r2SCAN+rVV10 predicts that Li2MnTeO6 in P-31c has a volume of 10.1 Å³ per atom.

r2SCAN gives CsTaTe3 in Ima2 a volume of 39.0 Å³ per atom.

r2SCAN gives Tl2CO3 in C2/m a volume of 18.1 Å³ per atom.

PBE gives CoSi3P3 in Cm a volume of 15.7 Å³ per atom.

r2SCAN predicts that KCuMoS4 in P4/n has a volume of 26.0 Å³ per atom.

r2SCAN gives Ba2InBSe5 in Pmc21 a volume of 30.4 Å³ per atom.

Experimentally, YAuGe (P63mc) has a volume of 20.52 Å³/atom (diffraction). r2SCAN predicts that YAuGe in P-6m2 has a volume of 20.9 Å³ per atom.

r2SCAN gives Cs2CoO3 in Cmcm a volume of 22.3 Å³ per atom.

r2SCAN predicts that LaPt2B2 in Fddd has a volume of 16.0 Å³ per atom.

r2SCAN+U gives LiTiF4 in I41/a a volume of 9.9 Å³ per atom.

PBE gives Al(OH)F2 in Pnma a volume of 9.8 Å³ per atom.

In experiments on Mg3BN3 (P63/mmc), the volume is 12.46 Å³/atom (diffraction). r2SCAN predicts that Mg3BN3 in P63/m has a volume of 10.1 Å³ per atom.

Measurements on PdSn2 (I41/acd) find a volume of 21.37 Å³/atom (diffraction). r2SCAN predicts that PdSn2 in I4/mcm has a volume of 21.1 Å³ per atom.

r2SCAN gives Mn6CoGe6 in P6/mmm a volume of 14.0 Å³ per atom.

PBE gives TiGeO3 in C2/m a volume of 16.8 Å³ per atom.

r2SCAN gives Na2MnSnS4 in P2/m a volume of 20.2 Å³ per atom.

r2SCAN predicts that CsGaMo2O8 in P-3 has a volume of 17.9 Å³ per atom.

r2SCAN gives KCo2Ga4 in I4/mmm a volume of 19.1 Å³ per atom.

r2SCAN predicts that Li4BN2(N3) in P4/mmm has a volume of 12.3 Å³ per atom.

HSE06 gives CsNa2H2F in Immm a volume of 19.0 Å³ per atom.

Experiment gives K3BP2 (C2/c) a volume of 29.20 Å³/atom (diffraction). r2SCAN gives K3BP2 in Immm a volume of 29.6 Å³ per atom.

Experiment gives SrTa2O6 (Pnma) a volume of 13.12 Å³/atom (diffraction). r2SCAN predicts that SrTa2O6 in P63/mcm has a volume of 14.5 Å³ per atom.

In experiments on CeTi2O6 (C2/c), the volume is 12.28 Å³/atom (diffraction). r2SCAN predicts that CeTi2O6 in C2/c has a volume of 11.8 Å³ per atom.

r2SCAN gives TlCu4S3 in P4/mmm a volume of 17.5 Å³ per atom.

r2SCAN gives Ba2IrNbO6 in Fm-3m a volume of 13.3 Å³ per atom.

r2SCAN gives half-Heusler ErPtSb a volume of 23.2 Å³ per atom.

r2SCAN predicts that EuBeSiO4 in I-4 has a volume of 12.4 Å³ per atom.

r2SCAN+rVV10 gives RbBe3O2N in Amm2 a volume of 14.8 Å³ per atom.

PBE predicts that PbGeF6 in R-3m has a volume of 13.6 Å³ per atom.

r2SCAN+rVV10 gives K2SrCdBi2 in Pmc21 a volume of 34.9 Å³ per atom.

rev-vdW-DF2 gives Zr2AgH2 in I4/mmm a volume of 13.4 Å³ per atom.

r2SCAN+U predicts that AgMnF6 in P2/c has a volume of 13.1 Å³ per atom.